Q: What does r2SCAN give for Mn<sub>2</sub>B<sub>3</sub> (Cmcm)?
A: The formation energy from the elements is -0.35 eV/atom.

Q: What does r2SCAN give for BaGdO<sub>2</sub> (R-3m)?
A: The formation energy from the elements is -2.95 eV/atom.

Task: estimate the r2SCAN result for Pt<sub>7</sub>Cu<sub>5</sub> (Pmm2).
Answer: formation energy from the elements -0.13 eV/atom

Q: What does HSE06 give for PbLa<sub>3</sub>O<sub>6</sub> (C2/c)?
A: The formation energy from the elements is -2.84 eV/atom.

Q: What does r2SCAN give for ScNb2O6 (P42/mnm)?
A: The formation energy from the elements is -3.12 eV/atom.

Task: estimate the optB86b-vdW result for germanium diselenide (GeSe<sub>2</sub>) (P-3m1).
Answer: formation energy from the elements -0.14 eV/atom
Experimentally, GeSe2 (P21/c) has a formation enthalpy of -102 kJ/mol (by combustion calorimetry in fluorine).

Task: estimate the r2SCAN result for Heusler Ni<sub>2</sub>MnAl.
Answer: formation energy from the elements -0.50 eV/atom
As measured, Ni2MnAl (alloy, Pm-3m) has a formation enthalpy of -128 kJ/mol (high-temperature direct reaction calorimetry).

Task: estimate the r²SCAN+rVV10 result for Cd<sub>3</sub>BeTe<sub>4</sub> (P-43m).
Answer: formation energy from the elements -0.47 eV/atom

Task: estimate the r²SCAN+rVV10 result for YSi<sub>3</sub> (I4/mmm).
Answer: formation energy from the elements -0.35 eV/atom

Q: What does r2SCAN give for CsVTeO<sub>6</sub> (Imma)?
A: The formation energy from the elements is -1.86 eV/atom.

Q: What does r²SCAN+rVV10 give for alpha-BaZn<sub>2</sub>As<sub>2</sub> (Pnma)?
A: The formation energy from the elements is -0.85 eV/atom.

Q: What does r²SCAN+U give for CaLaCr2O6 (Pmn21)?
A: The formation energy from the elements is -2.92 eV/atom.

Task: estimate the r²SCAN+U result for Li2NiMn3O8 (R-3m).
Answer: formation energy from the elements -1.95 eV/atom

Q: What does HSE06+D3 give for chalcopyrite BeSiSb<sub>2</sub>?
A: The formation energy from the elements is 0.06 eV/atom.

Q: What does r²SCAN+rVV10 give for Chevrel-phase NdMo<sub>6</sub>S<sub>8</sub>?
A: The formation energy from the elements is -1.09 eV/atom.

Task: estimate the r2SCAN result for Al5Se8 (F-43m).
Answer: formation energy from the elements -0.88 eV/atom

Task: estimate the r²SCAN+rVV10 result for CrZrTe<sub>4</sub> (P2/m).
Answer: formation energy from the elements -0.68 eV/atom

Task: estimate the r²SCAN+D4 result for GeSb4Se4 (P-3m1).
Answer: formation energy from the elements -0.17 eV/atom

Q: What does r2SCAN give for Cu<sub>2</sub>BeGeSe<sub>4</sub> (I-42m)?
A: The formation energy from the elements is -0.43 eV/atom.

Task: estimate the r2SCAN result for Ti3ON (C2/m).
Answer: formation energy from the elements -1.94 eV/atom

Q: What does r2SCAN give for Th<sub>2</sub>PbC (R-3m)?
A: The formation energy from the elements is -0.50 eV/atom.

Task: estimate the r²SCAN+rVV10 result for CsP<sub>3</sub>O<sub>8</sub> (P-3).
Answer: formation energy from the elements -2.31 eV/atom

Task: estimate the r²SCAN+rVV10 result for CaFe2O4-type strontium yttrium oxide.
Answer: formation energy from the elements -3.69 eV/atom

Task: estimate the r2SCAN result for MgNi5As2 (I4/mmm).
Answer: formation energy from the elements -0.08 eV/atom

Q: What does vdW-DF3-opt2 give for InGeSe (R-3m)?
A: The formation energy from the elements is -0.31 eV/atom.

Task: estimate the r2SCAN result for Ba<sub>2</sub>Pd(AsO<sub>4</sub>)<sub>2</sub> (C2/m).
Answer: formation energy from the elements -2.01 eV/atom

Q: What does r2SCAN give for La<sub>3</sub>Co<sub>4</sub>Si<sub>4</sub> (Immm)?
A: The formation energy from the elements is -0.54 eV/atom.

Task: estimate the rev-vdW-DF2 result for beta-tin(II) sulfide (Cmcm).
Answer: formation energy from the elements -0.53 eV/atom
Measurements on SnS (Pnma) find a formation enthalpy of -24 kcal/mol (298 K).

Q: What does r2SCAN give for Y2V2O7 (Fd-3m)?
A: The formation energy from the elements is -3.25 eV/atom.

Q: What does r²SCAN+rVV10 give for Ta<sub>3</sub>S<sub>4</sub> (P6<sub>3</sub>/m)?
A: The formation energy from the elements is -1.16 eV/atom.

Task: estimate the r²SCAN+rVV10 result for stannite Cu<sub>2</sub>BeSnS<sub>4</sub>.
Answer: formation energy from the elements -0.62 eV/atom

Q: What does r2SCAN give for RbCd<sub>4</sub>As<sub>3</sub> (R-3m)?
A: The formation energy from the elements is -0.35 eV/atom.